Computed values

## ZnGa2SnN4 [Pmm2, No. 25]
DFT (PBEsol) results
atomic volume: 12 Å³ per atom

## Fe2Co [I4/mmm], at 12 GPa
HSE06 hybrid DFT results
N(E) within ~0.2 eV of EF: 0.245 states/eV per atom
electron spin polarization in an energy window around EF: -8.96 %
maximum local spin moment: 3.110 μB

## ordered AlP0.6Sb0.4 [R3m, No. 160], (10-10) in-plane biaxial strain of -3%
HISS+SOC results
atomic volume: 23 Å³ per atom

## Hg2Mg3S5 [R3m]
PET-OMat-S (machine-learned potential) results
remark: without LO-TO splitting
top zone-centre optical mode: 366 cm⁻¹

## ordered InAs0.25P0.75 [Cm, No. 8]
r²SCAN+D4 results
atomic volume: 26 Å³ per atom

## LiNbTeO6 [R3, No. 146]
DFT-LDA results
computed band-gap energy: 2.3 eV

## SnHg2ZnTe4 [P3m1, No. 156]
DFT (PBEsol) results
remark: without LO-TO splitting
top zone-centre optical mode: 163 cm⁻¹

## ordered Sn0.25Si0.75 [Cmcm, No. 63], (001) in-plane biaxial strain of -1%
DFT (PBEsol) results
N(E) within ~0.2 eV of EF: 0.168 states/eV per atom
strain energy per atom: 2.338 meV atom⁻¹
average in-plane normal stress (+ tensile, − compressive): -1.544 GPa

## ZrTiHfN3 [Imm2], on the lattice of ZrTiNbN3
DFT (PBEsol) results
N(E) within ~0.2 eV of EF: 0.368 states/eV per atom
direction-averaged ωp: 7.773 eV
(ρλ)_avg over directions: 6.883 10⁻¹⁶ Ω m²

## Au2AsPO8 [C2], +3.6% uniaxial strain along [010], other dimensions held
r2SCAN meta-GGA results
static dielectric constant κ: 6

## WPt5 [R32, No. 155]
EAM (force field) results
remark: without LO-TO splitting
top zone-centre optical mode: 151 cm⁻¹

## Mg2CaBN3 [P63/mmc, No. 194], -1.5% (0001) biaxial strain, out-of-plane dimension fixed
HSE06 hybrid DFT results
computed band-gap energy: 0.8 eV

## ordered SnS0.4Se0.6 [R-3m, No. 166]
r2SCAN meta-GGA results
wavenumber of the lowest-lying optical phonon at the Brillouin zone centre (negative if imaginary): -65.16 cm⁻¹

## 3C-SiC [F-43m, No. 216], (111) in-plane biaxial strain of -0.5%
GFN1-xTB (tight binding) results
remark: without LO-TO splitting
top zone-centre optical mode: 698 cm⁻¹
expt.: unstrained SiC (3C (zinc blende), F-43m): highest zone-centre phonon = 797.5 cm⁻¹ (292 K, FTIR reflectance)

## Mg2Sc2Ni [I4/mmm], -2% biaxial strain in the (001) plane
OFR2 results
remark: doubtful
strain energy per atom: 3.599 meV atom⁻¹

## LaNiGa3 [I4mm, No. 107]
optB88-vdW results
N(E) within ~0.2 eV of EF: 0.503 states/eV per atom